We ran HSE06+D3 on C4H4N2O3 (P-1) and found that its theoretical VBM–CBM gap is 3.81 eV.

When Ti6IrBi intermetallic (Pm-3, #200) is calculated with HSE06, the theoretical VBM–CBM gap is 0.00 eV.

We ran r2SCAN on UO3 (P6/mmm) and found that its theoretical VBM–CBM gap is 0.58 eV. In the lab, UO3 (phase not stated) shows a band gap of 2.3 eV.

We ran r2SCAN on V2NbCo3 intermetallic (P4/mmm, #123) (remark: doubtful: it relaxed to a cell whose proportions differ from the given one's by over 8%) and found that its theoretical VBM–CBM gap is 0.00 eV.

We ran DSH on C10H12O8 (P-1, #2) (at 3 GPa) and found that its theoretical VBM–CBM gap is 6.73 eV.

We ran B3PW91 on C6Br6 (P21/c) (on the lattice of C6I6) and found that its theoretical VBM–CBM gap is 4.20 eV.

We ran LDA on FeGaI6 (iron gallium iodide) (Cm, #8) (at 2 GPa) and found that its theoretical VBM–CBM gap is 0.15 eV.

We ran HSE06 on monoclinic BaBiO3 (C2/m, #12) (+3% uniaxial strain along [001], other dimensions held) and found that its theoretical VBM–CBM gap is 0.94 eV.

We ran r²SCAN0 on HfO2 (P42/nmc) (+1.5% shear strain between [001] and [110]) and found that its theoretical VBM–CBM gap is 7.50 eV. Experiment gives HfO2 (phase not stated) a band gap of 5.6 eV (approximate, gate dielectric).

We ran TPSS on Ir3Pd5 intermetallic (P4/mmm, #123) and found that its theoretical VBM–CBM gap is 0.00 eV.

We ran HSE06 on MgV2O6 (magnesium vanadium oxide) (P-31m, #162) and found that its theoretical VBM–CBM gap is 2.99 eV.

We ran HSE06+D3 on Sb2Sc2Se3Te3 (R3m, #160) (-1.5% biaxial strain in the (0001) plane) and found that its theoretical VBM–CBM gap is 0.76 eV.

When BeP2 (beryllium phosphide) (P2_1/c, #14) (at 10 GPa) is calculated with mBJ, the theoretical VBM–CBM gap is 1.56 eV.

We ran HSE03 on ScZrFeGe2 (scandium zirconium iron germanide) (C2/m, #12) and found that its theoretical VBM–CBM gap is 0.00 eV.

We ran HSEsol on Sr2GaSiP (P2_1/m, #11) and found that its theoretical VBM–CBM gap is 0.42 eV.

We ran HSE06 on HgSnSeTe (R3m, #160) and found that its theoretical VBM–CBM gap is 0.00 eV.

We ran vdW-DF2 on Pb4SnS5 (lead tin sulfide) (R-3m, #166) and found that its theoretical VBM–CBM gap is 0.43 eV. In experiments on Pb0.8Sn0.2S (alloy, Pnma), the band gap is 1.22 eV (295 K, diffuse reflectance).

When PbMn2Cl6 (lead manganese chloride) (P-31m, #162) (+2% uniaxial strain along [0001], other dimensions held) is calculated with HSE06, the theoretical VBM–CBM gap is 4.12 eV.

When PbSiGe2 (Amm2) (-1.6% uniaxial strain along [100]) is calculated with HSE06, the theoretical VBM–CBM gap is 0.00 eV.

We ran LDA on PtAgRu6 (P4/mmm) (on the lattice of PtAgCu6) and found that its theoretical VBM–CBM gap is 0.00 eV.

When LuPt2Al intermetallic (Fm-3m, #225) is calculated with LDA, the theoretical VBM–CBM gap is 0.00 eV.

We ran HSE06 on Ba4PbSeI2 (P2/m, #10) and found that its theoretical VBM–CBM gap is 0.24 eV.

We ran r2SCAN on Li2CdPbO4 (lithium cadmium lead oxide) (Imma, #74) (Imma order with 62% unlike pairs) and found that its theoretical VBM–CBM gap is 0.00 eV.

We ran PBE0 on ZnAl3AsSe4 (P1, #1) and found that its theoretical VBM–CBM gap is 3.98 eV.

We ran r2SCAN on B13P2 (R-3m, #166) and found that its theoretical VBM–CBM gap is 0.00 eV.

We ran MVS on Hf3Rh5 intermetallic (Pbam, #55) and found that its theoretical VBM–CBM gap is 0.00 eV.

We ran vdW-DF on Ti4IrCo intermetallic (P4/mmm, #123) (+2.4% shear strain between [100] and [001]) and found that its theoretical VBM–CBM gap is 0.00 eV.

We ran LDA on Sr5Pd intermetallic (P4/mmm, #123) and found that its theoretical VBM–CBM gap is 0.00 eV.

When ScTaAu8 intermetallic (P4/m, #83) is calculated with HSE06, the theoretical VBM–CBM gap is 0.00 eV.

When Co5Ga4Al intermetallic (P4/mmm, #123) (-1.5% uniaxial strain along [110]) is calculated with HSE12s+SOC, the theoretical VBM–CBM gap is 0.00 eV.

We ran HSE06 on ScTiPd6 (P4/mmm) and found that its theoretical VBM–CBM gap is 0.00 eV.

When MgMn5Te6 (magnesium manganese telluride) (P3m1, #156) is calculated with PBEsol, the theoretical VBM–CBM gap is 0.00 eV.